{"compound": "Al3P2As", "space_group": "P3m1", "system": "-1.2% biaxial strain in the (0001) plane", "method": "DFT-PBEsol", "remark": "without LO-TO splitting", "maximum zone-center phonon frequency (no LO-TO splitting) [cm⁻¹]": 439}
{"compound": "NbTi₃Si₄", "space_group": "Pm", "method": "PET-OMAD-S (machine-learned potential)", "remark": "without LO-TO splitting", "maximum zone-center phonon frequency (no LO-TO splitting) [cm⁻¹]": 453}
{"compound": "Cu₃TeS₃Cl", "space_group": "R3m", "system": "+1% biaxial strain in (112̄0), no Poisson relaxation", "method": "DFT-PBE", "remark": "without LO-TO splitting", "maximum zone-center phonon frequency (no LO-TO splitting) [cm⁻¹]": 327, "observed": "unstrained Cu3TeS3Cl (R3m): highest zone-centre phonon 359 cm⁻¹ (powder, Raman)"}
{"compound": "L12 TiCo₃", "method": "EAM (force field)", "remark": "without LO-TO splitting", "maximum zone-center phonon frequency (no LO-TO splitting) [cm⁻¹]": 328}
{"compound": "GaAl₂N₃", "space_group": "P3̄m1", "system": "(101̄0) in-plane biaxial strain of +2.4%", "method": "DFT-PBEsol", "remark": "without LO-TO splitting", "maximum zone-center phonon frequency (no LO-TO splitting) [cm⁻¹]": 730}
{"compound": "AlN", "system": "(0001) in-plane biaxial strain of +3.6%", "method": "PBE+D4", "remark": "without LO-TO splitting", "maximum zone-center phonon frequency (no LO-TO splitting) [cm⁻¹]": 701, "observed": "AlN (F-43m): highest zone-centre phonon 646 cm⁻¹ (film, infrared spectroscopic ellipsometry)"}
{"compound": "TiSiO₄", "space_group": "Cmmm", "system": "(001) in-plane biaxial strain of -1.5%", "method": "PET-MAD-S 1.6 (machine-learned potential)", "remark": "without LO-TO splitting", "maximum zone-center phonon frequency (no LO-TO splitting) [cm⁻¹]": 898}
{"compound": "β′-CdAg", "method": "PBEsol+U", "remark": "without LO-TO splitting", "maximum zone-center phonon frequency (no LO-TO splitting) [cm⁻¹]": 139}